Task: estimate the PBEsol result for Al3 As2 In3 P4 in P3m1 (+2% biaxial strain in the (0001) plane).
Answer: cell volume per atom 24.3 A^3/atom

Task: estimate the LAK result for Ge2 Mo1 Nb2 Si4 in C2 (at 6 GPa).
Answer: reflectance R at λ = 589 nm 51.44 %, n at 589 nm 4.942, k at 589 nm 2.323, n at 193 nm 2.342 and k at 193 nm 3.461

Task: estimate the LDA result for O1 Sr2 Te1 in P4/nmm (at 8 GPa).
Answer: computed direct gap E$_{g}$,dir 1.363 eV

Task: estimate the MS2 result for Ca2ScBiSn2O9 in Cmmm (remark: doubtful: it includes the strain energy of another functional's geometry).
Answer: formation energy per atom -2.31 eV/atom

Task: estimate the DD-r2SCANH result for H8 N2 S2 Si4 in C2/c (-2% biaxial strain in the (100) plane).
Answer: computed direct gap E$_{g}$,dir 6.223 eV

Task: estimate the HSE06 result for InAl4As4Sb in R3m (+1% biaxial strain in the (0001) plane, other dimensions held).
Answer: computed VBM–CBM gap 1.24 eV

Task: estimate the SOGGA11 result for CrVTiN3 in P3m1 (remark: not the ground state).
Answer: magnetic moment 0.36 Bohr magnetons per atom

Task: estimate the BEEF-vdW result for Ti2Sn in P63/mmc.
Answer: computed VBM–CBM gap 0.00 eV

Q: What does rev-vdW-DF2 give for Ag7 Al1 in Fmmm?
A: The mean density of states in a window of roughly ±0.2 eV centred on E$_{F}$ is 0.282 states/eV per atom.

Task: estimate the PBEsol result for O7 Ta1 Y3 in Cmcm (-3% biaxial strain in the (010) plane).
Answer: hole effective mass (harmonic mean over directions) 1.796 mₑ, strain energy 25.88 meV/atom and mean in-plane stress (negative in compression) -10.76 GPa

Measurements on C12H12Cl4CuN2 (P-1) find a = 8.506, b = 8.68, c = 11.71 Å (single crystal, 165 K, single-crystal X-ray diffraction, on the paper's own axes).
Task: estimate the r2SCAN+D3(BJ) result for C$_{12}$H$_{12}$Cl$_{4}$CuN$_{2}$ in P-1.
Answer: length of lattice vector a 6.732 Å, cell parameter along the b axis 7.127 Å, c lattice constant 8.087 Å, ρ$_{calc}$ 1.860 g/cm^3 and average nearest-neighbor distance 1.289 Å

Task: estimate the BEEF-vdW result for As5 Hf2 P1 Y4 in Cm (+1.2% uniaxial strain along [010]).
Answer: mean density of states in a window of roughly ±0.4 eV centred on E$_{F}$ 0.292 states/eV per atom

Q: What does v2-sregTM give for C7 Si4 V3 in R3m (at 7.5 GPa)?
A: The mean density of states in a window of roughly ±0.4 eV centred on E$_{F}$ is 0.310 states/eV per atom.

Q: What does GFN1-xTB (tight binding) give for As2 Ga3 P1 in P-3m1?
A: The elastic tensor component C$_{44}$ is 36.71 GPa, the VRH Poisson's ratio is 0.332, the longitudinal sound velocity v$_{l}$ (polycrystalline) is 4.410 km s⁻¹, the polycrystalline shear wave velocity is 2.213 km s⁻¹ and the Θ$_{D}$ (elastic) is 276.1 K.

Task: estimate the HISS result for Mn8 Nb3 Zn1 in P3m1.
Answer: computed VBM–CBM gap 0.00 eV

Task: estimate the rMGGAC result for CuAl2PSe2 in I-4m2.
Answer: computed direct gap E$_{g}$,dir 1.404 eV

Task: estimate the HSE06 result for I1 Li6 O5 P1 in F-43m.
Answer: computed VBM–CBM gap 6.90 eV

Q: What does PBEsol give for Cu1 F8 Ni2 Sr1 in Cmmm (remark: doubtful: two programs disagree under PBEsol)?
A: The magnetic moment is 0.35 Bohr magnetons per atom.

Task: estimate the optPBE-vdW result for rhombohedral potassium niobium oxide (+0.75% shear strain between [11-20] and [1-100]) (remark: doubtful).
Answer: hole effective mass (harmonic mean over directions) 1.725 mₑ

Q: What does HSE06 give for Pb3ZnS4 in R-3m?
A: The CBM effective mass is 0.27 mₑ.

Task: estimate the HSE06+D3 result for Ga3 In5 Se4 Te4 in P3m1 (at 6 GPa).
Answer: cell volume per atom 26.5 A^3/atom

Task: estimate the PET-OMat-S (machine-learned potential) result for N1 Y2 Zn1 in Cmcm.
Answer: bulk modulus 82 GPa

Q: What does r2SCAN+rVV10 give for C2H6Zn in P21/c (at 2 GPa)?
A: The CBM effective mass is 0.97 mₑ.

Task: estimate the LDA result for C15 PuNi$_{2}$.
Answer: degree of spin polarisation around E$_{F}$ 80.49 % and max. atomic spin moment m$_{s}$ 4.435 μB

Task: estimate the PBEsol+D3(BJ) result for Ag1 Ga1 S4 Zn2 in Ama2 (remark: doubtful: it includes the strain energy of another functional's geometry).
Answer: ΔE vs. I-42m order 39.03 meV/atom

Task: estimate the LDA result for Co2 Si2 V1 in I4/mmm.
Answer: elastic tensor component C$_{33}$ 377.3 GPa, elastic tensor component C$_{44}$ 64.88 GPa, VRH Poisson's ratio 0.325, longitudinal sound velocity v$_{l}$ (polycrystalline) 7.156 km s⁻¹, polycrystalline shear wave velocity 3.641 km s⁻¹ and Θ$_{D}$ (elastic) 534.7 K

Q: What does PBEsol give for InAl2NAs2 in P3m1?
A: The cell volume per atom is 19.9 A^3/atom.

Task: estimate the r²SCAN result for Cu2 La3 Sn4 in C2/m (-1% biaxial strain in the (100) plane).
Answer: first-shell La bond distance (max.) 3.650 Å and strain component in the direction normal to (100) 0.828 %

Task: estimate the WC result for half-Heusler YNiBi in F-43m (+2% biaxial strain in the (001) plane).
Answer: lowest ω$_{opt}$(Γ) (< 0 if imaginary) 137.3 cm^-1

Q: What does HSE06 give for La1 O6 Sn2 Ta1 in R-3?
A: The bulk modulus is 64 GPa.

Q: What does r2SCAN+D3(BJ) give for bcc argon?
A: The cell volume per atom is 38.1 A^3/atom.

Q: What does SOGGA11 give for Bi1 Lu2 N1 in P4/nmm?
A: The computed VBM–CBM gap is 0.00 eV.